Calculated properties

Se2 W1, two-dimensional crystal / PBE (remark: without LO-TO splitting) / highest phonon wavenumber at q = 0 (without LO–TO splitting) 299 cm^-1
tetragonal As4 Mg2 Si1 Sn1 [I-4, tetragonal], (110) in-plane biaxial strain of -3% / PBE (remark: doubtful: it includes the strain energy of another functional's geometry) / elastic strain energy 28.16 meV atom⁻¹
tetragonal Co5 Ge2 Si3 [P4/mmm, tetragonal], (001) in-plane biaxial strain of +2.25% / r2SCAN / density of electronic states g(E) within roughly 0.2 eV on either side of the Fermi level 0.300 states/eV per atom / spin polarization near E_F -18.92 % / largest local magnetic moment (spin contribution) 0.914 Bohr magnetons
In3GaSbAs3 [Pm], -0.75% biaxial strain in the (001) plane / PBE / length of lattice vector a 7.130 angstrom / b-axis length 4.330 angstrom / lattice constant c 7.632 angstrom / ρ_calc 5.362 g/cc / nearest-neighbor distance averaged over all atoms 2.618 angstrom / shortest As–neighbor distance in the first coordination shell 2.524 angstrom
In3GaSe3S [P3m1], +1.2% biaxial strain in the (0001) plane / PBEsol+D3 (remark: doubtful: the gap is so narrow that the bands may be crossed or inverted) / theoretical lowest direct bandgap 0.087 eV
rhombohedral Ge1 Si3 [R3m, rhombohedral] / PBE / elastic modulus C33 177.1 GPa / elastic modulus C44 54.02 GPa
monoclinic Ge4 S1 Te3 [Pm, monoclinic], (001) in-plane biaxial strain of +1.5% / rev-vdW-DF2 / length of lattice vector a 4.383 angstrom / b-axis length 4.178 angstrom / lattice constant c 11.93 angstrom / ρ_calc 5.380 g/cc / nearest-neighbor distance averaged over all atoms 2.717 angstrom / shortest Ge–neighbor distance in the first coordination shell 2.490 angstrom
spinel Ge3N4 / PBEsol / average electron effective mass 0.39 mₑ
GeS, sheet / rev-vdW-DF2 / theoretical band gap E_g 1.77 eV
InGaSe2 [P3m1], -0.75% biaxial strain in the (0001) plane / r²SCAN+D3(BJ) / length of lattice vector a 3.851 angstrom / lattice constant c 33.29 angstrom / ρ_calc 5.322 g/cc / nearest-neighbor distance averaged over all atoms 2.540 angstrom / shortest Se–neighbor distance in the first coordination shell 2.485 angstrom / d_max from Se to its first coordination shell 2.607 angstrom
wurtzite AlSb / PBE0 / theoretical band gap E_g 2.19 eV [observed: AlSb (F-43m): band gap = 1.63 eV (300 K, bulk)]
CdHgS2 [P3m1] / Stillinger-Weber (force field) / cell volume per atom 25.0 Å³ per atom
tetragonal C1 Fe1 Mn2 Sn1 [P4/mmm, tetragonal], uniaxial strain ∥ [100]: -1.5% / CHGNet 0.3.0 (machine-learned potential) / elastic strain energy 1.273 meV atom⁻¹ / tension-positive uniaxial stress -2.268 GPa
inverse spinel Mg2SnO4 [Imma, orthorhombic], under +4.5% shear between [010] and [001] / LAK / theoretical lowest direct bandgap 3.330 eV
orthorhombic Ag1 Ir1 Ru2 [Pmm2, orthorhombic], +1% (001) biaxial strain, out-of-plane dimension fixed / PBEsol / density of electronic states g(E) within roughly 0.4 eV on either side of the Fermi level 1.149 states/eV per atom / elastic strain energy 5.126 meV atom⁻¹ / average in-plane stress (tensile positive) 5.781 GPa
tetragonal Fe1 Mn1 Ni6 [P4/mmm, tetragonal] / LDA / cell volume per atom 10.3 Å³ per atom
antifluorite Rb2Se [Fm-3m] / CHGNet 0.3.0 (machine-learned potential) / cell volume per atom 44.4 Å³ per atom [observed: volume = 42.97 Å³/atom (diffraction)]
rhombohedral CrCl3 / rev-vdW-DF2 / largest local magnetic moment (spin contribution) 2.842 Bohr magnetons [observed: ordered moment = 2.86 μB (single crystal, for Cr, 5.5 K, single-crystal neutron diffraction)]
monoclinic Co1 O6 Sn2 Sr1 [C2/c, monoclinic] / PBE+U / cell volume per atom 13.8 Å³ per atom
monoclinic Ge2 Ni2 Pd1 Ru1 Si2 [Pm, monoclinic], pressure: 5 GPa / PBE / density of electronic states g(E) within roughly 0.4 eV on either side of the Fermi level 0.277 states/eV per atom
trigonal B2 N1 P1 [P3m1, trigonal] / PBEsol / bulk modulus B_0 224 GPa
O3-NaScO2, (0001) in-plane biaxial strain of +1.5% / PBEsol / elastic strain energy 4.864 meV atom⁻¹ / average in-plane stress (tensile positive) 4.651 GPa
monoclinic Ge4 Ni3 Pd1 [Pm, monoclinic], uniaxial strain ∥ [100]: -3% / PBE / theoretical band gap E_g 0.00 eV
B2 TlCl / MACE-MPA-0 (machine-learned potential) / cell volume per atom 29.5 Å³ per atom [observed: volume = 29.68 Å³/atom (diffraction)]
Sn4Se5S3 [Cm], Cm order with 50% unlike pairs / PBE+D3(BJ) / ρ_calc 5.491 g/cc / nearest-neighbor distance averaged over all atoms 2.646 angstrom / length of lattice vector a 13.05 angstrom / b-axis length 7.542 angstrom / lattice constant c 5.935 angstrom / lattice angle β of the conventional cell 90.23 degrees
triclinic H2 O3 Te1 [P1, triclinic], pressure: 5 GPa / PBEsol+D3 / m_h* (harmonic average over directions) 1.853 mₑ
tetragonal Al1 In2 Sb3 [I-4m2, tetragonal] / LDA (remark: doubtful: it includes the strain energy of another functional's geometry) / formation enthalpy -0.10 eV per atom
trigonal Li2 Mg1 O8 P2 Pb1 [P-3, trigonal] / PBE (remark: doubtful) / average electron effective mass 0.73 mₑ
monoclinic Al2 I2 P2 Zn1 [C2, monoclinic], ordered, space group C2, 50% unlike pairs / PBE / cell volume per atom 28.5 Å³ per atom
Si1 Sn1 Te1, two-dimensional crystal / PET-MAD-S 1.6 (machine-learned potential) (remark: without LO-TO splitting) / highest phonon wavenumber at q = 0 (without LO–TO splitting) 185 cm^-1
Ba1 C1 S1 Si1, two-dimensional crystal / PBEsol (remark: doubtful) / mean distance d_avg of the 3 nearest atoms from the Ba site 2.501 angstrom
monoclinic Ir4 Si4 Ta2 Ti1 Zr1 [Pm, monoclinic], (001) in-plane biaxial strain of -3% / PBE / density of electronic states g(E) within roughly 0.4 eV on either side of the Fermi level 0.505 states/eV per atom / elastic strain energy 36.10 meV atom⁻¹ / average in-plane stress (tensile positive) -12.92 GPa